Calculated properties

compound	symmetry	case	experimental value	method	remark	result
SbGaSe$_2$Te	R3m, No. 160	at 8 GPa	-	r²SCAN	-	computed band-gap energy 0.0 eV
potassium cadmium arsenide (K$_4$CdAs$_2$)	R$\bar{3}$m, No. 166	-	volume 38.42 Å³/atom (diffraction)	vdW-DF3-opt2	-	V/N 37 Å^3/atom
SnSi2	Pmna	+3% uniaxial strain along [010]	-	r²SCAN	-	lattice parameter along the a axis 4.007 Å; b-axis length 12.92 Å; c 5.653 Å; crystallographic density D$_x$ 3.967 g/cc; average nearest-neighbour interatomic distance 2.460 Å; shortest Sn–neighbor distance in the first coordination shell 2.618 Å
zirconium tantalum molybdenum sulfide (ZrTaMo$_2$S$_8$)	Pmm2, No. 25	-1% biaxial strain in the (010) plane	-	rev-vdW-DF2	-	V/N 19 Å^3/atom
cobalt magnesium aluminum silicide (Co$_6$Mg$_3$Al$_2$Si)	Immm, No. 71	at 1.5 GPa	-	LDA	-	computed band-gap energy 0.0 eV
intermetallic Au$_7$Al$_3$	C2/m, No. 12	-	-	LDA	doubtful: it includes the strain energy of another functional's geometry	E$_{form}$ -0.3 eV atom⁻¹
intermetallic HfFe$_5$	F$\bar{4}$3m, No. 216	-1% biaxial strain in the (001) plane	-	LDA	-	V/N 12 Å^3/atom
ordered Rb$_2$Cd$_{0.5}$Zn$_{0.5}$Sn	C2/m, No. 12	-	-	SG4	-	E$_{form}$ -0.1 eV atom⁻¹
ordered Na$_{0.5}$Li$_{0.5}$NbS$_2$	P$\bar{3}$m1, No. 164	-	-	PBEsol	-	elastic stiffness c13 39.78 GPa; elastic stiffness c33 139.8 GPa; elastic stiffness c44 48.18 GPa; Hill-averaged Poisson ratio 0.226; v$_L$ (polycrystal) 6.104 km/s; isotropic aggregate V$_S$ 3.633 km/s
C$_2$H$_8$FN$_4$O$_4$P	Cc, No. 9	-1.6% uniaxial strain along [001]	-	DD-r2SCANH	-	computed band-gap energy 9.3 eV
manganese scandium antimonide (MnScSb$_2$)	P$\bar{3}$m1, No. 164	-	-	SCAN	doubtful: it includes the strain energy of another functional's geometry	E$_{form}$ -0.6 eV atom⁻¹
intermetallic W$_5$TiNi$_2$	P$\bar{4}$m2, No. 115	-	-	r2SCAN+rVV10	-	E$_{form}$ 0.1 eV atom⁻¹
rubidium thallium ruthenium fluoride (RbTlRuF$_6$)	F$\bar{4}$3m, No. 216	-	-	SOGGA11	doubtful: the average over energy may be far from the value at the Fermi level itself, and can even change the other way	average DOS within approximately ±0.2 eV of the Fermi level 0.907 states/eV per atom
intermetallic NbTaCo$_3$Ir	R3m, No. 160	-	-	r²SCAN	doubtful	V/N 14 Å^3/atom
hafnium silicide (Hf$_2$Si)	I4/mcm, No. 140	-	-	HSE12	-	average DOS within approximately ±0.2 eV of the Fermi level 0.233 states/eV per atom
ordered In$_{0.25}$Al$_{0.75}$As$_{0.25}$Sb$_{0.75}$	Amm2, No. 38	-	-	PBEsol	-	min. optical phonon freq. at Γ (imag. as negative) 41.16 cm-1; photon energy at which the absorption coefficient reaches 10 μm⁻¹ 1.754 eV; optical reflectance for 589 nm light 41.51 %; index of refraction at 589 nm 4.377; extinction coefficient κ (λ = 589 nm) 1.010; index of refraction at 193 nm 0.776
intermetallic Ti$_3$NbCo$_2$	P4/mmm, No. 123	-	-	r2SCAN-L	-	V/N 14 Å^3/atom
intermetallic Co$_3$Pd	Pmmn, No. 59	-	-	PBEsol	-	average DOS within approximately ±0.2 eV of the Fermi level 0.717 states/eV per atom; degree of spin polarisation around E$_F$ -57.04 %; largest on-site spin moment 1.794 μ_B
UO$_2$H$_2$	R$\bar{3}$m, No. 166	-	-	SevenNet-l3i5+D3(BJ) (machine-learned potential)	-	E$_{form}$ -1.3 eV atom⁻¹
manganese chromium boride (Mn$_2$CrB$_6$)	P6/mmm, No. 191	-	-	r2SCAN+SOC	-	computed band-gap energy 0.0 eV
Ge3N	Cmmm	-	-	r2SCAN+rVV10	-	E$_{form}$ 0.5 eV atom⁻¹
α-Mg$_2$V$_2$O$_7$	-	-3% uniaxial strain along [010], other dimensions held	-	r²SCAN	-	ΔE vs. the undeformed cell 6.164 meV/atom; axial stress under uniaxial loading (tensile positive) -5.705 GPa
intermetallic PtAgCuAl	Pmmm, No. 47	+0.8% biaxial strain in the (001) plane	-	r²SCAN	-	average DOS within approximately ±0.2 eV of the Fermi level 0.342 states/eV per atom; Fermi velocity averaged over the Fermi surface 7.740 10⁵ m/s; ΔE vs. the undeformed cell 1.261 meV/atom; average in-plane stress (tensile positive) 1.809 GPa
C$_{28}$H$_{20}$N$_2$O$_2$S$_2$	P2$_1$/c, No. 14	at 1 GPa	-	DD-r2SCANH	-	computed min. direct gap 2.675 eV
CuSnNS	R-3m	-	-	PBEsol	-	average DOS within approximately ±0.2 eV of the Fermi level 0.297 states/eV per atom
molybdenum niobium cobalt silicide (MoNbCo$_2$Si$_4$)	P$\bar{4}$m2, No. 115	-	-	HSEsol	-	average DOS within approximately ±0.2 eV of the Fermi level 0.528 states/eV per atom
magnesium lanthanum arsenide (Mg$_2$LaAs$_2$)	P$\bar{3}$m1, No. 164	+1.5% biaxial strain in the (0001) plane	-	mBEEF	-	average DOS within approximately ±0.2 eV of the Fermi level 0.410 states/eV per atom; ΔE vs. the undeformed cell 3.690 meV/atom; average in-plane stress (tensile positive) 1.722 GPa
intermetallic Ti$_2$Zn$_3$Rh$_3$	R$\bar{3}$m, No. 166	-	-	rMS-RPBEl	doubtful: it includes the strain energy of another functional's geometry	E$_{form}$ -0.4 eV atom⁻¹
intermetallic FeCoPt$_2$	P4/mmm, No. 123	-	-	r²SCAN	-	magnetic moment 1.5 μB per atom
HgZn$_5$S$_5$Se	P3m1, No. 156	-1.6% uniaxial strain along [0001]	-	LDA	-	ΔE vs. the undeformed cell 2.059 meV/atom; axial stress under uniaxial loading (tensile positive) -1.953 GPa
intermetallic MnNi$_5$Ga$_4$	P4/mmm, No. 123	-	-	PBEsol	-	V/N 12 Å^3/atom
Sc3GeN	Pm-3m	-	-	LDA	-	min. optical phonon freq. at Γ (imag. as negative) 141.7 cm-1